Mg-Pd-Ga compound Mg$_2$Pd$_2$Ga$_3$ (space group C2/m), (001) slab, 12.4 Å thick layer
functional: r2SCAN meta-GGA
remark: doubtful
density of states within about 0.2 eV of the Fermi level: 0.332 states/eV per atom

Mn-Rh-In compound MnRh$_6$In$_5$ (space group Cmmm)
functional: r2SCAN meta-GGA
formation energy: -0.52 eV/atom

Sc-Au compound ScAu, (110) thin film, ca. 14 Å thick, outermost scandium exchanged for titanium
functional: HSE06 hybrid DFT
density of states within about 0.2 eV of the Fermi level: 0.457 states/eV per atom
spin polarisation near the Fermi level: 7.17 %
largest spin moment on one atom: 1.672 μB

KOsOBr$_4$, Sr$_{\mathrm{K}}$ defect in a sheet, site fraction 1/4
functional: DFT (PBEsol)
remark: doubtful: the cells may be in different spin or electronic states, so their differences needn't come from the stated change
net spin moment of the cell: 0.000 μB

hafnium niobium phosphide (HfNb$_2$P) (space group Cmcm), (010) slab, 4.9 Å thick layer
functional: HSE06 hybrid DFT
remark: doubtful
density of states within about 0.2 eV of the Fermi level: 0.872 states/eV per atom

Sc$_4$GeN$_3$ (space group P6$_3$/mmc)
functional: HSE06 hybrid DFT
formation energy: -1.77 eV/atom

TiMoSi$_2$C$_4$ (space group P3m1), neutral V$_{\mathrm{Si}}$ defect (site 2 of 2), 32-atom cell, chemical potentials of the pure elements
functional: PET-OMat-S (machine-learned potential)
formation energy: 3.99 eV

anti-CdCl2-type yttrium hypocarbide, (10-11) slab, 12.2 Å thick layer
functional: WC
remark: doubtful: it includes the strain energy of another functional's geometry
surface energy: 1.39 J/m2

Zr5Te6 (space group P-3m1), La substituting for Zr (site 1 of 4), 1 in 15
functional: HSE06 hybrid DFT
substitution energy: -0.44 eV

Mg-Pt-Ag compound Mg$_6$Pt$_5$Ag (space group P2/m), (001) slab, 13.7 Å thick layer
functional: BLYP
density of states within about 0.2 eV of the Fermi level: 0.285 states/eV per atom

calcium lanthanum selenide (CaLaSe$_2$) (space group I4$_1$/amd)
functional: DFT (PBEsol)
density of states within about 0.2 eV of the Fermi level: 0.397 states/eV per atom
shear modulus (Hill average): 36.02 GPa
Young's modulus (Hill average): 91.17 GPa
elastic constant C11: 160.1 GPa
elastic constant C12: 19.74 GPa
elastic constant C13: 16.80 GPa

TaMoO4 (space group Cmmm), (100) surface, 13.9 Å film
functional: DFT (PBEsol)
density of states within about 0.2 eV of the Fermi level: 0.474 states/eV per atom

B2 PdCu, Cr$_{\mathrm{Cu}}$ defect, site fraction 1/16
functional: r2SCAN meta-GGA
substitution energy: -0.18 eV

scandium germanide (ScGe$_3$) (space group Cmcm), (001) slab, 5.7 Å thick layer
functional: DFT-LDA
remark: doubtful: it includes the strain energy of another functional's geometry
surface energy: 1.36 J/m2

magnesium mercury telluride (MgHg$_3$Te$_4$) (space group Pmn2$_1$), neutral V$_{\mathrm{Te}}$ defect (site 2 of 3), cell size N$_{atoms}$ = 32
functional: evGW0@PBEsol
calculated widest gap near the Fermi level: 1.079 eV
calculated gap between filled and empty levels: 1.079 eV

manganese iron silicide (Mn$_3$Fe$_2$Si$_3$) (space group P6$_3$/mcm), Mg$_{\mathrm{Mn}}$ defect, site fraction 1/12
functional: HSE06 hybrid DFT
density of states within about 0.4 eV of the Fermi level: 0.272 states/eV per atom
spin polarisation near the Fermi level: -28.30 %
net spin moment of the cell: 50.31 μB
largest spin moment on one atom: 3.618 μB

tantalum manganese germanide (TaMn$_2$Ge) (space group Fm-3m)
functional: CHGNet 0.3.0 (machine-learned potential)
volume: 13.3 Å³/atom

nickel orthogermanate (Ni$_2$GeO$_4$) (space group I4$_1$/amd), Pt$_{\mathrm{Ni}}$ defect, site fraction 1/8
functional: HSE06 hybrid DFT
remark: doubtful: it includes the strain energy of another functional's geometry
substitution energy: 4.85 eV

Cs-Mg-Bi compound CsMg$_4$Bi$_3$ (space group P4/mmm), neutral V$_{\mathrm{Cs}}$ defect, cell size N$_{atoms}$ = 32
functional: r2SCAN meta-GGA
mean outward shift of the defect site's first shell of neighbours: -0.006 Å
largest shift of a host atom: 0.067 Å

δ′-niobium(III) nitride
functional: r2SCAN+D3(BJ)+SOC
calculated band gap: 0.00 eV
lab value: NbN (Fm-3m): band gap 0 eV (a metal, no gap)

W-Mo-Co compound W$_2$MoCo$_3$ (space group Pmm2), (110) slab, 8.5 Å thick layer
functional: SOGGA
remark: doubtful: it includes the strain energy of another functional's geometry
surface energy: 3.01 J/m2

B2 cobalt monosilicide, Zn$_{\mathrm{Si}}$ defect, site fraction 1/16
functional: PET-OMat-S (machine-learned potential)
substitution energy: -0.09 eV

strontium calcium iron oxide (Sr$_3$CaFe$_4$O$_{12}$) (space group Amm2), neutral V$_{\mathrm{Sr}}$ defect (site 3 of 3), cell size N$_{atoms}$ = 40
functional: HSE06 hybrid DFT
remark: doubtful
net spin moment of the cell: 30.01 μB

scandium rhodium boride (ScRh$_3$B$_4$) (space group P6$_3$/m), Mg$_{\mathrm{Sc}}$ defect, site fraction 1/4
functional: HSE06 hybrid DFT
substitution energy: 2.23 eV

silver nickel gallium fluoride (Ag$_2$NiGaF$_8$) (space group Cmmm), (010) slab, 7.4 Å thick layer
functional: DFT (PBEsol)
remark: doubtful
work function: 7.20 eV

LaBi3In4O12 (space group Pm)
functional: HSE06 hybrid DFT
energy of mixing from BiInO3 and LaInO3 in the Pnma structure: 2.265 meV/atom

Ba-Pd-Ga-Al compound Ba$_2$Pd$_6$GaAl (space group R-3)
functional: HSE06 hybrid DFT
calculated band gap: 0.00 eV

Ag-Cu compound Ag$_7$Cu$_3$ (space group P4mm)
functional: EAM (force field)
shear modulus (Hill average): 31.76 GPa
Young's modulus (Hill average): 87.03 GPa
elastic constant C11: 159.2 GPa
elastic constant C12: 74.69 GPa
elastic constant C13: 103.2 GPa
elastic constant C33: 124.4 GPa

potassium gallium selenide (KGaSe$_2$) (space group C2/c), (001) slab, 21.4 Å thick layer
functional: DFT-LDA
calculated smallest direct gap: 2.246 eV

SrMg2Au (space group Cmcm), (110) surface, 16.4 Å film
functional: BEEF-vdW
remark: doubtful
density of states within about 0.2 eV of the Fermi level: 0.674 states/eV per atom

Zr5Pb3 (space group P63/mcm), Hf substituting for Zr (8-fold site), 1 in 20
functional: PET-MAD-S 1.6 (machine-learned potential)
substitution energy: 0.38 eV

L12 Fe$_3$Ge
functional: HSE06 hybrid DFT
magnetic moment: 2.02 μB/atom
lab value: saturation moment per atom 1.65 μB (cubic)